| crystal | space group | system | experiment | method | volume [Å³ per atom] |
|---|---|---|---|---|---|
| Al2GaInN4 | Pm | - | - | DFT (PBEsol) | 12 |
| O6ReW | P4/mmm | P = 6 GPa | - | DFT (PBE) | 14 |
| Ba3HfO9Ti2 | Pmm2 | - | - | SevenNet-0+D3(BJ) (machine-learned potential) | 14 |
| CdHgTe2 | P3m1 | - | - | MACE-MPA-0+D3(BJ) (machine-learned potential) | 35 |
| BaBiNaO6Ti | F-43m | P = 12 GPa | - | PBE+U | 13 |
| 3R-TaS2 | R3m | at 1 GPa | TaS2 (Fmm2) at ambient pressure: volume 35.06 Å³/atom (diffraction) | r2SCAN+D3(BJ) | 19 |
| rock-salt LiCl | Fm-3m | - | volume 17.00 Å³/atom (diffraction) | DFT-LDA | 15 |
| Sr2HfZrO6 | P4/mbm | - | - | MACE-MPA-0 (machine-learned potential) | 14 |
| AlB7N8 | Imm2 | at 3 GPa | - | GFN1-xTB (tight binding) | 9 |
| tetragonal perovskite lead titanate | - | -1.6% equibiaxial strain in (001) | unstrained PbTiO3 (P4mm): volume 12.63 Å³/atom (diffraction) | DFT (PBEsol) | 13 |
| Ba2Ni5Ge4 | C2/m | -1.6% biaxial strain in the (010) plane | - | r2SCAN meta-GGA | 19 |
| CaCu5-type Cu5Y | - | -0.5% equibiaxial strain in (0001) | unstrained Cu5Y (P6/mmm): volume 14.76 Å³/atom (diffraction) | PET-OMat-S (machine-learned potential) | 15 |
| Na2O4SnSr | P-6m2 | - | - | DFT (PBE) | 16 |
| AlC2InTi4 | P-6m2 | - | - | PET-OMAD-S (machine-learned potential) | 14 |
| AlO6RuSc2 | P4/mmm | - | - | DFT (PBEsol) | 10 |
| Mo2Ta | Fmmm | +0.75% equibiaxial strain in (001) | - | EAM (force field) | 16 |
| SiSn | F-43m | -1% uniaxial strain along [111] | - | revPBE | 28 |
| CrGaS2Cl2 | Pmm2 | - | - | rev-vdW-DF2 | 20 |
| Ni3Rb2S4 | Fmmm | [010] axis strained uniaxially by -1.5% | - | vdW-DF-cx | 21 |
| hexagonal close-packed zirconium | - | -1.5% equibiaxial strain in (10-10) | unstrained Zr (P63/mmc): volume 23.28 Å³/atom (diffraction) | DFT (PBE) | 23 |
| HfTi5C3N3 | Cm | +2.4% biaxial strain in the (100) plane | - | DFT (PBEsol) | 10 |
| hcp iridium | P63/mmc | P = 5 GPa | Ir (Fm-3m) at ambient pressure: volume 14.15 Å³/atom (diffraction) | GFN1-xTB (tight binding) | 15 |
| Al2Ni | Fm-3m | - | - | MACE-MPA-0 (machine-learned potential) | 15 |
| S2SeZn3 | Cc | [100] axis strained uniaxially by -2.4% | - | PET-OMat-S (machine-learned potential) | 21 |
| AsCuPtS2 | Cmc21 | [010] axis strained uniaxially by -1.2% | unstrained AsCuPtS2 (Cmc21): volume 17.45 Å³/atom (diffraction) | DFT (PBEsol) | 17 |
| Al4As2PSb | R3m | - | - | DFT (PBEsol) | 24 |
| LaMgOsY | F-43m | - | - | PET-MAD-S 1.6 (machine-learned potential) | 23 |
| O6TeW | Fm-3m | - | - | PET-OMAD-S (machine-learned potential) | 14 |
| WMo | R-3m | - | - | DFT (PBEsol) | 16 |
| β-lithium arsenate | - | - | - | RPBE | 12 |
| Sc4AlN5 | R-3m | - | - | DFT (PBEsol) | 11 |
| titanium orthosilicate | P2 | +2% equibiaxial strain in (010) | - | DFT (PBE) | 17 |